DFT results

Mg6PdIn3 [P21/m] was studied in r²SCAN+rVV10, where its density equals 4.76 g/cm³, its energy above competing phases equals 38 meV/atom, its cohesive energy equals 2.55 eV/atom and its states at Fermi level equals 0.35 per eV per atom. CaIn2Se4 [R-3m] was studied in evGW0, where its calculated band gap equals 1.47 eV. Rb2Te2 [Pbam] was studied in r²SCAN+rVV10, where its density equals 4.58 g/cm³, its energy above competing phases equals -26 meV/atom and its cohesive energy equals 2.70 eV/atom. Within r²SCAN+rVV10, Sn(SCN)2 [P-1] is found to have a volume of 19.5 Å³ per atom. Experiment gives it a volume of 19.85 Å³/atom (diffraction). Within r²SCANh, SnIrSe [P21/c] is found to have a formation energy of -0.52 eV per atom. Within r2SCAN, Ti4N5 [I4/m] is found to have a formation energy of -1.73 eV per atom. Within r2SCAN, Cs2Bi2O5 [Imma] (remark: with most of the surface rearranged) is found to have a mean surface energy of the equilibrium shape of 0.29 J/m², a share of the equilibrium shape on its main form of face of 32 % and a flatness of the equilibrium shape of 1.18. AgBi2S3Cl [P21/m] was studied in HSE06, where its calculated band gap equals 1.44 eV. Within the study of a defect (r²SCAN+rVV10, against HSE06's band edges), interstitial H in Sn(SCN)F [Pnma] is found to have a defect's formation energy in mid-gap, under the growth that favours it of 1.75 eV. CdZnTe2 [P-4m2] was studied in HSE06 with spin-orbit coupling where it matters, at 300 K, where its density-of-states mass of the holes in HSE06 equals 0.39 mₑ. Within HSE06, Ag16Sn7TcTe8S16 [Fmm2] is found to have a calculated band gap of 1.05 eV. Within HSE06 with spin-orbit coupling where it matters, at 300 K, PbPtSe [P213] is found to have a density-of-states mass of the holes in HSE06 of 0.99 mₑ. Co_{i} in V3SiC2 [P63/mmc] was studied in PBEsol, where its binding energy of one added Co atom equals -0.73 eV, its volume that one added Co atom takes up equals 10.2 Å³ and its change of the cell's net moment with one Co atom added equals 0.00 μB. Within r2SCAN, FeCu [P4/mmm] is found to have a volume of 11.8 Å³ per atom. Within PBEsol against the same mixture relaxed again, Ti4Rh4SnSb3 [P-43m] (compare: mixture) is found to have an energy in PBEsol above the mixture of its competing phases of 23 meV per atom. Within r²SCAN+rVV10, the (103) facet of EuZn2Sn2 [P4/nmm] is found to have a surface energy of 0.84 J/m². Within HSE06, SnMo2O8 [P2/c] is found to have a calculated least direct gap of 4.06 eV, a calculated band gap with spin-orbit coupling of 4.02 eV, a density of 5.39 g/cm³ and an energy above competing phases of 62 meV/atom. Within r²SCAN+rVV10, OsSbTe [P21/c] is found to have a formation energy of -0.14 eV per atom. olivine-type LiScGeO4 was studied in r²SCAN+rVV10, where its density-of-states mass of the electrons equals 0.62 mₑ, its density-of-states mass of the holes equals 4.81 mₑ, its electrons' least distance to the next band, among the states near their edge equals 0.48 eV, its electron mass in the lightest direction equals 0.58 mₑ, its electron mass in the heaviest direction equals 0.74 mₑ and its distance from the electrons' edge to the other spin's equals 0.00 eV. A dilute As solute in TiGe [Pnma] was studied in r2SCAN, where its heat of solution of As equals -0.12 eV, its heat of solution of As at saturation equals 0.67 eV and its change of volume by one atom of As equals 0.4 Å³. PrRuSi [P4/nmm] was studied in r2SCAN (remark: 4f levels left out), where its calculated band gap equals 0.00 eV. BiOS [I4/mmm] was studied in HSE06 with spin-orbit coupling, where its calculated band gap equals 0.92 eV. Within r2SCAN, Zr2V3Ru [P63/mmc] is found to have a shear modulus of 47 GPa and a Young's modulus of 129 GPa. The (11-20) facet of ordered Hg0.2Cd0.8S [R3m] was studied in r²SCAN+rVV10, where its semilocal electron affinity equals 5.15 eV and its semilocal ionisation energy equals 6.07 eV.